Simulation summary

Compound; Symmetry; experimental value; Functional; Remark; Result
CaCu2Si2; I4/mmm; -; DFT-r2SCAN; metallic, and in good metals electrons carry most of the heat; "electronic contribution to the thermal conductivity at 300 K (Wiedemann–Franz law) 86 W/(m K); B/G 1.66; longitudinal sound velocity 6.27 km s⁻¹; transverse elastic wave velocity vt 3.63 km s⁻¹; mean sound velocity vm 4.03 km s⁻¹; θ_Debye 475 K; glass limit of κ_lat 1.2 W/(m K)"
Rh2ZrIn; I4/mmm; -; DFT-r2SCAN; metallic, and in good metals electrons carry most of the heat; "electronic contribution to the thermal conductivity at 300 K (Wiedemann–Franz law) 52 W/(m K); B/G 2.42; longitudinal sound velocity 5.29 km s⁻¹; transverse elastic wave velocity vt 2.73 km s⁻¹; mean sound velocity vm 3.06 km s⁻¹; θ_Debye 355 K; glass limit of κ_lat 0.91 W/(m K)"
1T-Nb2CS2; -; -; r²SCAN+rVV10; metallic, and in good metals electrons carry most of the heat; "charge-carrier thermal conductivity LσT at 300 K calculated with r²SCAN 8.0 W/(m K); B/G 1.53; longitudinal sound velocity 5.11 km s⁻¹; transverse elastic wave velocity vt 3.02 km s⁻¹; mean sound velocity vm 3.34 km s⁻¹; θ_Debye 394 K; glass limit of κ_lat 0.97 W/(m K)"
HoCoC2; Amm2; -; DFT-r2SCAN; metallic, and in good metals electrons carry most of the heat; "electronic contribution to the thermal conductivity at 300 K (Wiedemann–Franz law) 13 W/(m K); B/G 1.75; longitudinal sound velocity 6.10 km s⁻¹; transverse elastic wave velocity vt 3.47 km s⁻¹; mean sound velocity vm 3.86 km s⁻¹; θ_Debye 506 K; glass limit of κ_lat 1.4 W/(m K)"
β-LiSn; I4_1/amd; -; DFT-r2SCAN; metallic, and in good metals electrons carry most of the heat; "electronic contribution to the thermal conductivity at 300 K (Wiedemann–Franz law) 34 W/(m K); B/G 2.09; longitudinal sound velocity 3.61 km s⁻¹; transverse elastic wave velocity vt 1.95 km s⁻¹; mean sound velocity vm 2.18 km s⁻¹; θ_Debye 234 K; glass limit of κ_lat 0.55 W/(m K)"
HfTi2N3; Immm; -; DFT-r2SCAN; metallic, and in good metals electrons carry most of the heat; "electronic contribution to the thermal conductivity at 300 K (Wiedemann–Franz law) 32 W/(m K); B/G 1.57; longitudinal sound velocity 7.81 km s⁻¹; transverse elastic wave velocity vt 4.58 km s⁻¹; mean sound velocity vm 5.08 km s⁻¹; θ_Debye 695 K; glass limit of κ_lat 2.0 W/(m K)"
Ag5Sn; C2; -; DFT-r2SCAN; metallic, and in good metals electrons carry most of the heat; "carrier thermal conductivity LσT at 300 K calculated with PBEsol 81 W/(m K); B/G 4.55; longitudinal sound velocity 3.49 km s⁻¹; transverse elastic wave velocity vt 1.44 km s⁻¹; mean sound velocity vm 1.63 km s⁻¹; θ_Debye 184 K; glass limit of κ_lat 0.51 W/(m K)"
Y3AlO; Pm-3m; -; DFT-r2SCAN; metallic, and in good metals electrons carry most of the heat; "electronic contribution to the thermal conductivity at 300 K (Wiedemann–Franz law) 24 W/(m K); B/G 1.64; longitudinal sound velocity 5.75 km s⁻¹; transverse elastic wave velocity vt 3.34 km s⁻¹; mean sound velocity vm 3.70 km s⁻¹; θ_Debye 400 K; glass limit of κ_lat 0.91 W/(m K)"
Zr4N3; I4/mmm; -; DFT-r2SCAN; metallic, and in good metals electrons carry most of the heat; "electronic contribution to the thermal conductivity at 300 K (Wiedemann–Franz law) 16 W/(m K); B/G 2.52; longitudinal sound velocity 6.90 km s⁻¹; transverse elastic wave velocity vt 3.52 km s⁻¹; mean sound velocity vm 3.94 km s⁻¹; θ_Debye 488 K; glass limit of κ_lat 1.3 W/(m K)"
MgPd6Bi; P4/mmm; -; DFT-r2SCAN; metallic, and in good metals electrons carry most of the heat; "electronic contribution to the thermal conductivity at 300 K (Wiedemann–Franz law) 39 W/(m K); B/G 3.36; longitudinal sound velocity 4.26 km s⁻¹; transverse elastic wave velocity vt 1.97 km s⁻¹; mean sound velocity vm 2.22 km s⁻¹; θ_Debye 261 K; glass limit of κ_lat 0.71 W/(m K)"
Ni2Si; Pmmn; -; DFT-r2SCAN; metallic, and in good metals electrons carry most of the heat; "electronic contribution to the thermal conductivity at 300 K (Wiedemann–Franz law) 63 W/(m K); B/G 2.60; longitudinal sound velocity 6.57 km s⁻¹; transverse elastic wave velocity vt 3.31 km s⁻¹; mean sound velocity vm 3.71 km s⁻¹; θ_Debye 501 K; glass limit of κ_lat 1.5 W/(m K)"
Mn2RhPt; I4/mmm; -; DFT-r2SCAN; metallic, and in good metals electrons carry most of the heat; "carrier thermal conductivity LσT at 300 K calculated with PBEsol 31 W/(m K); B/G 1.90; longitudinal sound velocity 4.85 km s⁻¹; transverse elastic wave velocity vt 2.70 km s⁻¹; mean sound velocity vm 3.00 km s⁻¹; θ_Debye 369 K; glass limit of κ_lat 0.97 W/(m K)"
NiIr2; Immm; -; DFT-r2SCAN; metallic, and in good metals electrons carry most of the heat; "electronic contribution to the thermal conductivity at 300 K (Wiedemann–Franz law) 67 W/(m K); B/G 1.95; longitudinal sound velocity 5.44 km s⁻¹; transverse elastic wave velocity vt 3.00 km s⁻¹; mean sound velocity vm 3.35 km s⁻¹; θ_Debye 423 K; glass limit of κ_lat 1.1 W/(m K)"
YTa2N4; Cmcm; -; DFT-r2SCAN; metallic, and in good metals electrons carry most of the heat; "carrier thermal conductivity LσT at 300 K calculated with PBEsol 6.0 W/(m K); B/G 1.63; longitudinal sound velocity 6.88 km s⁻¹; transverse elastic wave velocity vt 4.00 km s⁻¹; mean sound velocity vm 4.44 km s⁻¹; θ_Debye 582 K; glass limit of κ_lat 1.6 W/(m K)"
Cr2SiB2; Cmmm; -; DFT-r2SCAN; metallic, and in good metals electrons carry most of the heat; "carrier thermal conductivity LσT at 300 K calculated with PBEsol 48 W/(m K); B/G 1.72; longitudinal sound velocity 9.40 km s⁻¹; transverse elastic wave velocity vt 5.38 km s⁻¹; mean sound velocity vm 5.97 km s⁻¹; θ_Debye 863 K; glass limit of κ_lat 2.6 W/(m K)"
HfIrCu; Cmcm; -; DFT-r2SCAN; metallic, and in good metals electrons carry most of the heat; "electronic contribution to the thermal conductivity at 300 K (Wiedemann–Franz law) 31 W/(m K); B/G 2.88; longitudinal sound velocity 4.38 km s⁻¹; transverse elastic wave velocity vt 2.13 km s⁻¹; mean sound velocity vm 2.40 km s⁻¹; θ_Debye 283 K; glass limit of κ_lat 0.76 W/(m K)"
BaNiSn2Ge; I4mm; -; DFT-r2SCAN; metallic, and in good metals electrons carry most of the heat; "electronic contribution to the thermal conductivity at 300 K (Wiedemann–Franz law) 28 W/(m K); B/G 1.67; longitudinal sound velocity 4.12 km s⁻¹; transverse elastic wave velocity vt 2.38 km s⁻¹; mean sound velocity vm 2.64 km s⁻¹; θ_Debye 274 K; glass limit of κ_lat 0.60 W/(m K)"
Y3RuZn2; P4/mmm; -; DFT-r2SCAN; metallic, and in good metals electrons carry most of the heat; "electronic contribution to the thermal conductivity at 300 K (Wiedemann–Franz law) 22 W/(m K); B/G 2.00; longitudinal sound velocity 4.50 km s⁻¹; transverse elastic wave velocity vt 2.46 km s⁻¹; mean sound velocity vm 2.75 km s⁻¹; θ_Debye 293 K; glass limit of κ_lat 0.68 W/(m K)"
TaRhPtZn; I-4m2; -; DFT-r2SCAN; metallic, and in good metals electrons carry most of the heat; "electronic contribution to the thermal conductivity at 300 K (Wiedemann–Franz law) 29 W/(m K); B/G 2.81; longitudinal sound velocity 4.84 km s⁻¹; transverse elastic wave velocity vt 2.38 km s⁻¹; mean sound velocity vm 2.67 km s⁻¹; θ_Debye 323 K; glass limit of κ_lat 0.88 W/(m K)"
LaIrGe; I4_1md; -; DFT-r2SCAN; metallic, and in good metals electrons carry most of the heat; "electronic contribution to the thermal conductivity at 300 K (Wiedemann–Franz law) 8.6 W/(m K); B/G 4.13; longitudinal sound velocity 3.93 km s⁻¹; transverse elastic wave velocity vt 1.68 km s⁻¹; mean sound velocity vm 1.90 km s⁻¹; θ_Debye 200 K; glass limit of κ_lat 0.51 W/(m K)"
W3Mo; Cmcm; -; DFT-r2SCAN; metallic, and in good metals electrons carry most of the heat; "electronic contribution to the thermal conductivity at 300 K (Wiedemann–Franz law) 130 W/(m K); B/G 2.03; longitudinal sound velocity 5.49 km s⁻¹; transverse elastic wave velocity vt 3.00 km s⁻¹; mean sound velocity vm 3.34 km s⁻¹; θ_Debye 396 K; glass limit of κ_lat 1.0 W/(m K)"
TiAs; P6_3/mmc; -; DFT-r2SCAN; metallic, and in good metals electrons carry most of the heat; "electronic contribution to the thermal conductivity at 300 K (Wiedemann–Franz law) 20 W/(m K); B/G 1.61; longitudinal sound velocity 6.29 km s⁻¹; transverse elastic wave velocity vt 3.67 km s⁻¹; mean sound velocity vm 4.07 km s⁻¹; θ_Debye 468 K; glass limit of κ_lat 1.1 W/(m K)"
Y4RuAg3; P4/mmm; -; DFT-r2SCAN; metallic, and in good metals electrons carry most of the heat; "electronic contribution to the thermal conductivity at 300 K (Wiedemann–Franz law) 36 W/(m K); B/G 2.56; longitudinal sound velocity 4.14 km s⁻¹; transverse elastic wave velocity vt 2.10 km s⁻¹; mean sound velocity vm 2.35 km s⁻¹; θ_Debye 247 K; glass limit of κ_lat 0.58 W/(m K)"
TaGe2; I4/mmm; -; DFT-r2SCAN; metallic, and in good metals electrons carry most of the heat; "electronic contribution to the thermal conductivity at 300 K (Wiedemann–Franz law) 71 W/(m K); B/G 1.21; longitudinal sound velocity 5.52 km s⁻¹; transverse elastic wave velocity vt 3.46 km s⁻¹; mean sound velocity vm 3.81 km s⁻¹; θ_Debye 449 K; glass limit of κ_lat 1.1 W/(m K)"
VSi2; Fddd; "VSi2 (P6222): longitudinal speed of sound = 8.757 km/s (ultrasonic), Debye temperature = 665 K (calorimetric, low-temperature specific heat); VSi2 (P6422): transverse speed of sound = 5.54 km/s (by ultrasonic measurement)"; DFT-r2SCAN; metallic, and in good metals electrons carry most of the heat; "electronic contribution to the thermal conductivity at 300 K (Wiedemann–Franz law) 29 W/(m K); B/G 1.27; longitudinal sound velocity 8.94 km s⁻¹; transverse elastic wave velocity vt 5.55 km s⁻¹; mean sound velocity vm 6.11 km s⁻¹; θ_Debye 784 K; glass limit of κ_lat 2.1 W/(m K)"
YSc2Ni3; P4/mmm; -; DFT-r2SCAN; metallic, and in good metals electrons carry most of the heat; "electronic contribution to the thermal conductivity at 300 K (Wiedemann–Franz law) 58 W/(m K); B/G 2.47; longitudinal sound velocity 5.28 km s⁻¹; transverse elastic wave velocity vt 2.71 km s⁻¹; mean sound velocity vm 3.03 km s⁻¹; θ_Debye 353 K; glass limit of κ_lat 0.91 W/(m K)"
Pd4CuAu; P4/mmm; -; DFT-r2SCAN; metallic, and in good metals electrons carry most of the heat; "electronic contribution to the thermal conductivity at 300 K (Wiedemann–Franz law) 93 W/(m K); B/G 3.85; longitudinal sound velocity 4.30 km s⁻¹; transverse elastic wave velocity vt 1.89 km s⁻¹; mean sound velocity vm 2.13 km s⁻¹; θ_Debye 259 K; glass limit of κ_lat 0.75 W/(m K)"
MnPdAs; P-62m; -; DFT-r2SCAN; metallic, and in good metals electrons carry most of the heat; "carrier thermal conductivity LσT at 300 K calculated with PBEsol 12 W/(m K); B/G 6.59; longitudinal sound velocity 4.19 km s⁻¹; transverse elastic wave velocity vt 1.49 km s⁻¹; mean sound velocity vm 1.69 km s⁻¹; θ_Debye 200 K; glass limit of κ_lat 0.63 W/(m K)"
CdSb2; P-3m1; -; r²SCAN+rVV10; metallic, and in good metals electrons carry most of the heat; "charge-carrier thermal conductivity LσT at 300 K calculated with r²SCAN 28 W/(m K); B/G 2.33; longitudinal sound velocity 3.29 km s⁻¹; transverse elastic wave velocity vt 1.72 km s⁻¹; mean sound velocity vm 1.92 km s⁻¹; θ_Debye 189 K; glass limit of κ_lat 0.41 W/(m K)"
Mg2RhAl3; P63/mmc; -; DFT-r2SCAN; metallic, and in good metals electrons carry most of the heat; "electronic contribution to the thermal conductivity at 300 K (Wiedemann–Franz law) 38 W/(m K); B/G 1.82; longitudinal sound velocity 6.67 km s⁻¹; transverse elastic wave velocity vt 3.76 km s⁻¹; mean sound velocity vm 4.18 km s⁻¹; θ_Debye 487 K; glass limit of κ_lat 1.2 W/(m K)"
Sc6Al2ON; Fm-3m; -; DFT-r2SCAN; metallic, and in good metals electrons carry most of the heat; "electronic contribution to the thermal conductivity at 300 K (Wiedemann–Franz law) 27 W/(m K); B/G 1.30; longitudinal sound velocity 8.08 km s⁻¹; transverse elastic wave velocity vt 4.98 km s⁻¹; mean sound velocity vm 5.49 km s⁻¹; θ_Debye 638 K; glass limit of κ_lat 1.5 W/(m K)"
Ba3Al2Sn2; Immm; -; DFT-r2SCAN; metallic, and in good metals electrons carry most of the heat; "electronic contribution to the thermal conductivity at 300 K (Wiedemann–Franz law) 7.6 W/(m K); B/G 1.53; longitudinal sound velocity 3.68 km s⁻¹; transverse elastic wave velocity vt 2.18 km s⁻¹; mean sound velocity vm 2.41 km s⁻¹; θ_Debye 217 K; glass limit of κ_lat 0.41 W/(m K)"